Calculated properties

According to r2SCAN+rVV10, rubidium cobalt iron sulfide (Rb2CoFeS4) (Fddd) has a calculated energy band gap of 0.00 eV.
According to r2SCAN+rVV10 shifted to the HSE06 gap, USe2Br2 (P-1) has a static index of refraction (electronic only) of 2.25, a high-frequency dielectric constant of 5.05, a n at 589 nm of 2.41, a Δn(λ → ∞) of 0.154, a Δn at 589 nm of 0.199 and an optical absorption edge at 1 μm⁻¹ (direct transitions only) of 2.31 eV.
According to r2SCAN+U+rVV10, cesium nickel manganese chloride (CsNiMnCl6) (C2) has a maximum spin moment within an atomic sphere of 3.80 μ_B.
According to r2SCAN+rVV10, La8SbP3Te4 (R-3m) has a bulk modulus K of 66 GPa.
According to r²SCAN, La6Rh3P (P21/m) has a La 5d partial density of states at the Fermi level per eV per La atom of 0.65, a La 4f partial density of states at the Fermi level per eV per La atom of 0.062, a Rh 4d partial density of states at the Fermi level per eV per Rh atom of 0.10 and a P 3p partial density of states at the Fermi level per eV per P atom of 0.16.
According to r2SCAN+rVV10, barium gold nitride (Ba6AuN3) (P21/m) has a N(E_F) of 0.33 per eV per atom.
According to r2SCAN shifted to the HSE06 gap, PdSeO4 (palladium(II) selenate) (C2/c) has a static index of refraction (electronic only) of 1.93, a high-frequency dielectric constant of 3.73, a n at 589 nm of 2.00, a Δn(λ → ∞) of 0.187, a Δn at 589 nm of 0.207 and a ν_d of 17.
At the r2SCAN+rVV10 level, MnAs2Se4 (C2/m) shows a C44 of 2.0 GPa, a C55 of 15.9 GPa, a C66 of 33.5 GPa, a C15 of 2.7 GPa, a C25 of -1.7 GPa and a C35 of -1.3 GPa.
At the r²SCAN level, SrPt2GaSi (P4/nmm) shows a L* value of 81, an a* value of 3, a CIE b* of 2 and a C* value in CIELAB color space of 4.
At the r²SCAN level, the Sc-Pd-Cu compound ScPd2Cu3 (C2/c) shows a ρλ figure of merit along the worst transport axis of 20.7 ×10⁻¹⁶ Ω m².
At the r²SCAN level, the Th-Ga compound ThGa (Pnma) shows a cell volume per atom of 25.8 A^3/atom. Experiment gives ThGa (Pnma) a volume of 25.58 Å³/atom (diffraction).
At the r2SCAN+rVV10 level, C11H14N2O3 (P1) shows an electron effective mass m* of 13.00 m0.
At the r2SCAN+U shifted to the HSE06 gap level, La3CoGa2O9 (P-3m1) shows an optical absorption edge at 1 μm⁻¹ (direct transitions only) of 4.37 eV, a calculated excess of the optical onset over the energy gap of 0.27 eV, an optical absorption edge at 10 μm⁻¹ (direct transitions only) of 4.96 eV, an α_direct at λ = 589 nm of 0.00 per μm and a limiting efficiency of a 0.5-micrometre-thick solar cell based on the direct absorption spectrum of 0.0 %.
At the r²SCAN level, the Ta-Rh-Pt compound TaRh2Pt3 (Fddd) shows a tantalum 5d occupation number per atom of 3.7, a Ta 5d-band center vs. E_F (occupied states) of -3.55 eV, a rhodium 4d occupation number per atom of 8.2, a Rh 4d-band center vs. E_F (occupied states) of -2.74 eV, a platinum 5d occupation number per atom of 8.9 and a Pt 5d-band center vs. E_F (occupied states) of -3.88 eV.
According to r²SCAN, the Y-Ni-Sn compound Y3NiSn3 (C2/m) has an E_form of -0.78 eV per atom.
According to r²SCAN, magnesium palladium copper germanide (Mg2PdCuGe2) (Ibam) has a palladium 4d occupation number per atom of 9.4, a Pd 4d-band center vs. E_F (occupied states) of -3.70 eV, a copper 3d occupation number per atom of 9.7, a Cu 3d-band center vs. E_F (occupied states) of -3.44 eV, a germanium 4s occupation number per atom of 1.6 and a Ge 4s-band center vs. E_F (occupied states) of -8.72 eV.